Calculated properties

orthorhombic MoTi (Cmmm, orthorhombic), uniaxial strain ε = +2% along [001] / DFT (LDA) (remark: without LO-TO splitting) / highest zone-center phonon frequency: 239 cm-1
Cs4PdNiSb4 (C2/m) / PET-OMat-S (machine-learned potential) / formation energy: -0.41 eV/atom
tetragonal Al2CuMn (P4/mmm, tetragonal) / DFT-PBEsol / net magnetic moment: 0.55 μB/atom
trigonal In2NAs (P3m1, trigonal) / PW91 / volume: 22.7 Å³/atom
orthorhombic CoLuNa2F7 (Imma, orthorhombic) / DFT-r2SCAN / net magnetic moment: 0.00 μB/atom
monoclinic ordered Sn0.5Ge0.5Se0.5Te0.5 (Pm, monoclinic), at a pressure of 1 GPa / rev-vdW-DF2 / volume: 26.9 Å³/atom
w-boron nitride (P6_3mc, hexagonal) / PET-MAD-S 1.6 (machine-learned potential) (remark: without LO-TO splitting) / highest zone-center phonon frequency: 1144 cm-1; vs experiment: BN (hexagonal, P63/mmc): highest zone-centre phonon = 1370 cm⁻¹ (Lorentz oscillator parameters from literature infrared data)
cubic VNb (Pm-3m, cubic) / rSCAN (remark: doubtful) / volume: 15.9 Å³/atom
monoclinic ordered Sc0.875In0.125N (C2/m, monoclinic) / r2SCAN+D3(BJ)-ATM (remark: doubtful) / mean electron effective mass: 0.31 m_e
MnNiAl2 (P4/mmm) / SevenNet-0 (machine-learned potential) / formation energy: -0.47 eV/atom
tetragonal Ni4CoSi10 (I4/m, tetragonal), under biaxial strain of -2% in the (001) plane / MACE-MPA-0 (machine-learned potential) / energy relative to the unstrained cell: 6.388 meV/atom / mean in-plane stress, positive in tension: -3.874 GPa
monoclinic ZrHf3CN3 (Pm, monoclinic), uniaxial strain ε = +0.8% along [100] / PET-OMAD-S (machine-learned potential) / energy relative to the unstrained cell: 0.989 meV/atom / uniaxial stress, positive in tension: 3.407 GPa
tetragonal SnFCl (P4/nmm, tetragonal) / vdW-DF2 (remark: without LO-TO splitting) / highest zone-center phonon frequency: 279 cm-1
orthorhombic V2GeO (Cmmm, orthorhombic), at a pressure of 8 GPa / DFT (LDA) / density of states within about 0.2 eV of the Fermi level: 0.627 states/eV per atom
monoclinic zinc metavanadate (C2, monoclinic), under biaxial strain of +2.25% in the (001) plane / MACE-MPA-0 (machine-learned potential) / volume: 15.2 Å³/atom
AlBCO, 2D slab / DFT (LDA) (remark: doubtful) / electron affinity: 3.47 eV